DFT results

Compound	Space group	Case	Functional	Remark	Bulk modulus K [GPa]	measured
WMn₃Co₄P₄	Pm, no. 6	-	SevenNet-0 (machine-learned potential)	-	151	-
Sn₂PtS₅Se	P3m1, no. 156	-	PET-OMat-S+D3(BJ) (machine-learned potential)	-	41	-
half-Heusler YPdBi	F4̄3m, no. 216	-	MACE-MPA-0 (machine-learned potential)	-	75	-
GeBi₂Te₄	R3̄m, no. 166	-	rVV10	-	35	-
ordered Cd₀.₅Zn₀.₅Sb₂	F222, no. 22	-	r2SCAN meta-GGA	-	36	-
RbF	Fm3̄m, no. 225	on the lattice of CsF	DFT-LDA	-	13	unstrained RbF (rocksalt, Fm-3m): bulk modulus = 26.3 GPa (298 K, isothermal, from compiled compressibilities)
Li₂TaSbO₆	P4/m, no. 83	-	MACE-MPA-0 (machine-learned potential)	-	147	-
MgTe	Fm-3m	-	BLYP+D3(BJ)	-	56	-
Pb3SnS4	Cmmm	-	DFT (PBEsol)	-	60	-
LiLaSb2O7	I-4m2	-	MACE-MPA-0 (machine-learned potential)	-	66	-
ordered Al₀.₈₇₅Ga₀.₁₂₅P₀.₅As₀.₅	Pmm2, no. 25	-	GFN1-xTB (tight binding)	-	68	-
bct In	-	-	MACE-MPA-0 (machine-learned potential)	doubtful	29	bulk modulus = 41.1 GPa (fct)
anti-Ruddlesden–Popper Ca4As2O	I4/mmm	-	PET-OMAD-S (machine-learned potential)	-	59	-
ZrTiN2	P4/mmm	-	PET-OMat-S (machine-learned potential)	-	255	-
C15 MgZn₂	-	-	DFT (PBEsol)	-	74	MgZn2 (P63/mmc): bulk modulus = 60.2 GPa (single crystal, Hill average of measured single-crystal elastic constants)
Cd₂BeS₂Se	Imm2, no. 44	-	PET-MAD-S 1.6 (machine-learned potential)	-	65	-
PbAs₂O₆	P3̄1m, no. 162	-	r²SCAN+rVV10	-	136	-
HfSiC₂	P6₃mc, no. 186	-	r2SCAN meta-GGA	-	173	-
ordered PbSe₀.₂₅S₀.₂₅Te₀.₅	P2/m, no. 10	-	MACE-MPA-0 (machine-learned potential)	-	42	-
Co₂NiFe	I4/mmm, no. 139	-	PET-OMat-S (machine-learned potential)	-	171	-
CoPt₂NiSi₄	Pm, no. 6	-	SevenNet-0 (machine-learned potential)	-	171	-
PbCaO2	P-6m2	-	DFT (PBE)	-	89	-
W₄Pt₃	I4mm, no. 107	-	PET-OMat-S (machine-learned potential)	-	267	-
Mn₃Ag₂Cu₅	P4/mmm, no. 123	-	MACE-MPA-0 (machine-learned potential)	-	104	-